Relaxed structures from a DFT study of interstitial Li in YOF (R-3m)

They can include metastable forms and reference structures, such as a clean host or a free molecule. Learned potentials proposed many of the starting structures, and made any amorphous part.

A periodic cell (F22LiO22Y22, charge +1), relaxed in DD-RSH-CAM with forces of up to 0.11 eV/Å left:
67
Lattice="7.5924 -6.5752 0 -7.5924 -2.1917 6.2998 -1.8981 -7.6711 -6.2998" pbc="T T T"
F -0.008 -8.846 -5.629
Y 3.798 -13.158 -4.545
Y -1.959 -9.841 -4.507
Y 1.953 -9.843 -4.502
O -0.001 -10.981 -4.097
O 3.796 -10.977 -3.991
O -1.905 -7.677 -3.991
O 1.898 -7.68 -3.992
O 0.002 -13.167 -2.286
O -5.691 -9.878 -2.298
O -1.9 -9.885 -2.291
O 1.889 -9.878 -2.286
O 5.686 -9.879 -2.303
O -3.791 -6.588 -2.28
O -0.001 -6.596 -2.298
Y -0.061 -4.43 -1.792
Y -3.804 -10.981 -1.731
Y -0.003 -10.973 -1.741
Y 3.792 -10.978 -1.721
Y -5.675 -7.686 -1.719
Y -1.897 -7.687 -1.725
Y 1.892 -7.684 -1.726
Y 5.689 -7.698 -1.745
F -5.758 -12.101 -0.653
F -1.904 -12.07 -0.692
F 1.896 -12.068 -0.676
F -7.596 -8.796 -0.683
F -3.797 -8.791 -0.687
F -0.006 -8.782 -0.686
F 3.796 -8.782 -0.686
F -1.885 -5.485 -0.678
F 1.898 -5.425 -0.659
F 0.052 -2.24 -0.661
Li 1.904 -3.341 0.03
F -1.901 -14.263 0.694
F -3.81 -10.985 0.689
F -0.006 -10.978 0.682
F -5.694 -7.692 0.695
F -1.903 -7.682 0.691
F 1.899 -7.681 0.69
F 5.701 -7.693 0.69
F -3.794 -4.4 0.696
F 0.063 -4.361 0.662
F 3.731 -4.362 0.661
Y -1.898 -12.068 1.73
Y -7.592 -8.79 1.736
Y -3.798 -8.784 1.733
Y -0.023 -8.79 1.732
Y 3.798 -8.789 1.736
Y -5.695 -5.494 1.75
Y -1.895 -5.491 1.738
Y 1.9 -5.573 1.804
O -1.908 -9.884 2.291
O 1.89 -9.882 2.295
O -7.587 -6.592 2.293
O -3.798 -6.586 2.294
O -0.007 -6.594 2.306
O 3.808 -6.595 2.309
O -1.903 -3.308 2.304
O -3.797 -8.791 4
O -0.018 -8.78 4.001
O -1.894 -5.492 4.003
O -5.695 -5.497 4.099
Y -3.737 -6.625 4.509
Y -5.701 -3.237 4.513
Y -0.009 -6.591 4.577
F -1.911 -7.682 5.621

A periodic cell (F22LiO22Y22, charge -1), relaxed in DD-RSH-CAM with forces of up to 0.12 eV/Å left:
67
Lattice="7.5924 -6.5752 0 -7.5924 -2.1917 6.2998 -1.8981 -7.6711 -6.2998" pbc="T T T"
Li 5.556 -14.098 -6.18
F -0.116 -8.699 -5.677
Y 1.907 -9.973 -4.479
Y -1.945 -9.901 -4.518
Y 3.594 -13.038 -4.428
O -0.089 -10.885 -4.055
O 3.908 -10.88 -4.058
O -1.897 -7.669 -4.089
O 1.893 -7.671 -3.996
O -0.112 -13.197 -2.266
O -5.703 -9.877 -2.301
O -1.918 -9.883 -2.294
O 5.694 -9.865 -2.308
O -0.005 -6.561 -2.293
O 1.903 -9.736 -2.227
O -3.693 -6.647 -2.231
Y 1.881 -14.139 -1.805
Y 0.113 -11.013 -1.809
Y 3.691 -11.024 -1.799
Y -1.873 -7.713 -1.759
Y 5.629 -7.724 -1.782
Y -3.82 -10.938 -1.719
Y 1.891 -7.634 -1.712
Y -0.035 -4.373 -1.719
F -1.936 -12.084 -0.668
F -5.722 -12.041 -0.672
F -7.634 -8.788 -0.674
F -3.807 -8.782 -0.68
F -0.026 -8.754 -0.661
F 3.819 -8.735 -0.665
F -1.884 -5.472 -0.67
F 1.891 -5.463 -0.686
F -0.009 -2.192 -0.697
F 1.879 -12.072 -0.599
F -1.892 -14.367 0.626
F 5.786 -7.651 0.626
F 3.792 -4.377 0.584
F 0.004 -10.953 0.685
F -3.796 -10.932 0.68
F -5.709 -7.681 0.699
F -1.921 -7.675 0.686
F 1.865 -7.69 0.681
F -3.828 -4.395 0.683
F -0.022 -4.381 0.691
Y -1.865 -12.031 1.715
Y -3.822 -8.782 1.708
Y 3.773 -8.811 1.73
Y -0.007 -8.746 1.737
Y -5.709 -5.484 1.749
Y -1.914 -5.487 1.708
Y -7.536 -8.76 1.78
Y 1.995 -5.413 1.798
O 3.772 -6.713 2.24
O 1.861 -9.863 2.308
O -1.894 -9.848 2.289
O -7.591 -6.576 2.297
O -3.817 -6.581 2.276
O -0.037 -6.588 2.29
O -1.93 -3.308 2.293
O -3.802 -8.757 3.987
O -5.698 -5.484 4.002
O -1.949 -5.47 3.992
O -0.023 -8.771 4.123
Y -3.817 -6.575 4.533
Y -0.055 -6.519 4.508
Y -5.652 -3.292 4.553
F -1.875 -7.706 5.648

A periodic cell (F22LiO22Y22, net moment 1 μB), relaxed in DD-RSH-CAM with forces of up to 0.12 eV/Å left:
67
Lattice="7.5924 -6.5752 0 -7.5924 -2.1917 6.2998 -1.8981 -7.6711 -6.2998" pbc="T T T"
F -0.005 -8.836 -5.637
Y 3.819 -13.15 -4.554
Y -1.965 -9.85 -4.513
Y 1.945 -9.852 -4.511
O -0.005 -10.964 -4.105
O 3.797 -10.969 -3.995
O -1.893 -7.68 -3.991
O 1.895 -7.682 -3.999
O 0.006 -13.085 -2.256
O -5.625 -9.916 -2.265
O -1.896 -9.875 -2.289
O 1.892 -9.875 -2.289
O 5.686 -9.887 -2.298
O -3.788 -6.584 -2.279
O -0.001 -6.596 -2.292
Y -5.722 -7.715 -1.764
Y -0.052 -4.424 -1.783
Y -3.785 -10.998 -1.731
Y -0.004 -10.956 -1.74
Y 3.788 -10.988 -1.72
Y -1.913 -7.684 -1.718
Y 1.893 -7.678 -1.736
Y 5.667 -7.706 -1.737
F -1.912 -12.068 -0.677
F 1.909 -12.064 -0.668
F -3.787 -8.786 -0.676
F -0.003 -8.771 -0.684
F 3.785 -8.787 -0.683
F -1.885 -5.487 -0.682
F 1.897 -5.441 -0.65
F 0.057 -2.251 -0.654
F -5.752 -12.107 -0.645
F -7.597 -8.788 -0.632
Li 1.9 -3.33 0.016
F 1.898 -7.686 0.641
F -1.891 -14.259 0.692
F -3.813 -10.982 0.691
F -0.014 -10.981 0.676
F -5.696 -7.7 0.692
F -1.911 -7.686 0.684
F 5.712 -7.698 0.677
F -3.788 -4.402 0.686
F 0.057 -4.363 0.652
F 3.728 -4.355 0.659
Y -1.895 -12.058 1.728
Y -7.592 -8.793 1.744
Y -3.785 -8.787 1.727
Y -5.695 -5.516 1.747
Y -1.913 -5.474 1.738
Y 0.024 -8.759 1.774
Y 3.75 -8.758 1.779
Y 1.899 -5.637 1.835
O 1.888 -9.963 2.268
O -1.911 -9.887 2.288
O -7.592 -6.595 2.296
O -3.802 -6.595 2.295
O -0.076 -6.558 2.274
O 3.878 -6.558 2.276
O -1.903 -3.303 2.301
O -3.806 -8.79 4
O -0.085 -8.818 4.034
O -1.896 -5.497 4.006
O -5.693 -5.51 4.112
Y -3.732 -6.619 4.518
Y 0.042 -6.62 4.531
Y -5.7 -3.173 4.479
F -1.921 -7.676 5.632
